Simulation summary

We ran DFT-PBEsol on Ru3Cu2Co2 in C2/m and found that its volume is 12 Å³/atom.
When Pt3 S3 Se5 Ti1 in P3m1 is calculated with rVV10, the volume is 21 Å³/atom.
We ran DFT (LDA) on ScMo2B6 (scandium molybdenum boride) in P6/mmm (remark: doubtful: it includes the strain energy of another functional's geometry) and found that its formation energy is -0.6 eV/atom.
When MnNi2 intermetallic in Pnma is calculated with MACE-MPA-0 (machine-learned potential), the formation energy is -0.1 eV/atom.
We ran r2SCAN+D4 on AgGaSe2 (silver gallium selenide) in P-4m2 and found that its formation energy is -0.5 eV/atom. In experiments on AgGaSe2 (I-42d), the formation enthalpy is -239.4 kJ/mol (298 K, EMF).
We ran DFT-PBEsol on BaCaZnSe3 in P1 (P1 order with 61% unlike pairs) and found that its volume is 27 Å³/atom.
We ran DFT-PBEsol on Al7 As1 Sb6 in I-4m2 and found that its electron effective mass is 0.19 m_e.
We ran DFT-PBEsol on Mo2Al3 in I4/mmm (at 3 GPa) and found that its volume is 15 Å³/atom.
We ran AM05 on ZrPtIn intermetallic in P-62m (remark: doubtful: it includes the strain energy of another functional's geometry) and found that its formation energy is -0.8 eV/atom.
We ran DFT-PBEsol on SrMgZnSi2 (strontium magnesium zinc silicide) in P4_2/mmc and found that its volume is 20 Å³/atom.
When Pd3Cd intermetallic in Pm-3m (lattice parameters set to Pd3In values) is calculated with DFT-r2SCAN (remark: doubtful), the mean Fermi velocity is 3.378 10⁵ m/s.
We ran WC on perovskite SrFeO3 and found that its magnetic moment is 0.7 μB/atom. Measurements on it find a saturation moment per atom of 0.7 μB (in a saturating field, 4 K, pulsed-field magnetization along [111]).
We ran DFT-HSE06 on Rb2PbHfSe4 (rubidium lead hafnium selenide) in P2/m and found that its formation energy is -1.2 eV/atom.
We ran r2SCAN+D4 on C14H10N4 in P-1 (remark: doubtful) and found that its hole mass (harmonic mean over directions) is 2.611 m_e.
We ran DFT (LDA) on Ag3 As1 O3 in R3c ((0001) in-plane biaxial strain of +0.75%) and found that its electron effective mass is 1.18 m_e.
We ran DFT-r2SCAN on Nb2CrFe3 in P63/mmc (+2.4% uniaxial strain along [0001]) (remark: doubtful) and found that its magnetic moment is 1.0 μB/atom.
We ran DFT-r2SCAN on Cl2 O2 Sn2 Zn1 in C2/m and found that its hole mass (harmonic mean over directions) is 0.849 m_e.
When TaW4Ru4 intermetallic in I4/mmm is calculated with optB88-vdW, the density of states within about 0.2 eV of the Fermi level is 1.002 states/eV per atom.
When K2 O4 P1 Tl1 in Imm2 ((001) in-plane biaxial strain of +1.5%) is calculated with HLE17 (remark: doubtful), the hole mass (harmonic mean over directions) is 1.942 m_e.
When C10H6B2F4N4 in C2/m (at 4 GPa) is calculated with rMS-RPBEl, the electron effective mass is 3.41 m_e.
We ran PBE0 on rock-salt YN and found that its calculated band gap is 1.8 eV. Experiment gives it a band gap of 1.5 eV.
We ran GW (G0W0 from HSE06) on BaSrSnO4 (barium strontium tin oxide) in Cmc2_1 and found that its calculated smallest direct gap is 5.259 eV.
When Y2LuHf3Ir6 intermetallic in Immm is calculated with DFT-PBEsol, the formation energy is -0.8 eV/atom.
We ran OFR2 on Co2PtNi in P4/mmm (-1.6% biaxial strain in the (001) plane) and found that its magnetic moment is 1.2 μB/atom.
When Pt3Pd4Sn intermetallic in C2/m is calculated with HSE12s, the calculated band gap is 0.0 eV.
When HfPtIn intermetallic in P-62m is calculated with AM05 (remark: doubtful: it includes the strain energy of another functional's geometry), the formation energy is -0.7 eV/atom.
When Au2Se (gold selenide) in Pn-3m is calculated with AM05, the hole mass (harmonic mean over directions) is 0.725 m_e, the elastic constant C11 is 53.01 GPa, the elastic constant C12 is 51.45 GPa and the elastic constant C44 is -4.53 GPa.
When MnAu3Al intermetallic in P2_1/m is calculated with DFT-r2SCAN, the lattice constant a is 4.758 Å, the lattice constant b is 4.735 Å, the lattice constant c is 7.633 Å, the density is 13.64 g/cm³, the mean distance to the nearest neighbour is 2.722 Å and the β of the conventional cell is 107.7 °.
When Ni3Pt intermetallic in P6_3/mmc (lattice parameters set to Ni3Fe values) is calculated with DFT-PBEsol, the mean distance to the nearest neighbour is 2.418 Å and the mean distance from the Pt site to its 12 nearest neighbours is 2.475 Å.
When Pb3BeS4 in P4/mmm is calculated with DFT-r2SCAN, the density is 6.352 g/cm³, the mean distance to the nearest neighbour is 2.486 Å, the lattice constant a is 4.124 Å, the lattice constant c is 11.66 Å and the mean distance from the Be site to its 6 nearest neighbours is 2.646 Å.
We ran r2SCAN+D3(BJ) on tetradymite (Bi2Te2S) (+4.5% shear deformation between [1-100] and [0001]) and found that its energy relative to the unstrained cell is 2.526 meV/atom and its shear stress is 0.490 GPa.
We ran MACE-MPA-0 (machine-learned potential) on SrMg2NiF8 (strontium magnesium nickel fluoride) in P2/m and found that its shear modulus (Hill average) is 34.66 GPa, its Young's modulus (Hill average) is 90.66 GPa, its Poisson's ratio (Hill average) is 0.308, its longitudinal speed of sound in a polycrystal is 5.899 km/s, its transverse speed of sound in a polycrystal is 3.107 km/s and its elastic Debye temperature is 435.8 K.